Computed values

We ran DFT-PBEsol on 2H-Ge and found that its elastic modulus C44 is 37.84 GPa, its Poisson's ratio (Hill) is 0.218, its estimated Vickers hardness (empirical correlation) is 6.893 GPa, its longitudinal wave speed cL in a polycrystal is 4.896 km/s, its shear sound speed (polycrystalline) is 2.939 km/s and its elastic-constant Debye temperature TD is 341.2 K. In the lab, Ge (Fd-3m) shows a microindentation hardness of 7.644 GPa, a longitudinal speed of sound of 5.41 km/s, a transverse speed of sound of 3.1 km/s (293 K) and a Debye temperature of 362 K. In the lab, Ge (diamond, Fd-3m) shows a Poisson's ratio of 0.26 (300 K).
We ran DFT-PBEsol on TiSiSe in P4/nmm and found that its elastic modulus C44 is 97.57 GPa, its Poisson's ratio (Hill) is 0.204, its longitudinal wave speed cL in a polycrystal is 6.753 km/s, its shear sound speed (polycrystalline) is 4.117 km/s and its elastic-constant Debye temperature TD is 540.3 K.
When Ge2C in I41/amd is calculated with PET-OMAD-S (machine-learned potential), the elastic modulus C44 is 86.79 GPa, the Poisson's ratio (Hill) is 0.278 and the estimated Vickers hardness (empirical correlation) is 9.385 GPa.
When rock-salt YS in Fm-3m is calculated with DFT-PBEsol, the elastic modulus C44 is 25.01 GPa, the Poisson's ratio (Hill) is 0.294, the longitudinal wave speed cL in a polycrystal is 5.870 km/s, the shear sound speed (polycrystalline) is 3.170 km/s and the elastic-constant Debye temperature TD is 386.0 K. In experiments on it, the C44 is 30 GPa, the Poisson's ratio is 0.284 (NaCl type, polycrystal), the longitudinal speed of sound is 5794 m/s (NaCl type, polycrystal), the transverse speed of sound is 3.18 km/s (from the elastic constants, on a single crystal) and the Debye temperature is 370 K (from elastic constants, calculated from measured sound velocities, sound velocity).
When RuMoNbTi in F-43m is calculated with DFT-r2SCAN, the elastic modulus C44 is 73.12 GPa, the free-carrier plasma energy averaged over all directions is 5.805 eV, the product of resistivity and electron mean free path, averaged over directions is 7.451 10⁻¹⁶ Ω m², the Poisson's ratio (Hill) is 0.315, the longitudinal wave speed cL in a polycrystal is 6.211 km/s and the shear sound speed (polycrystalline) is 3.230 km/s.
When ordered Hg0.5Zn0.5Se in P3m1 is calculated with DFT (LDA), the elastic modulus C44 is 17.87 GPa, the Poisson's ratio (Hill) is 0.353, the longitudinal wave speed cL in a polycrystal is 3.516 km/s, the shear sound speed (polycrystalline) is 1.674 km/s and the elastic-constant Debye temperature TD is 192.8 K.
We ran PET-OMAD-S (machine-learned potential) on Al5NbTaTi in P4/mmm and found that its elastic modulus C44 is 89.08 GPa, its Poisson's ratio (Hill) is 0.255, its longitudinal wave speed cL in a polycrystal is 6.003 km/s, its shear sound speed (polycrystalline) is 3.441 km/s and its elastic-constant Debye temperature TD is 451.7 K.
When TlBiTe2 in R-3m is calculated with PET-OMAD-S (machine-learned potential), the elastic modulus C44 is 29.68 GPa, the Poisson's ratio (Hill) is 0.266, the longitudinal wave speed cL in a polycrystal is 2.580 km/s, the shear sound speed (polycrystalline) is 1.457 km/s and the elastic-constant Debye temperature TD is 149.6 K.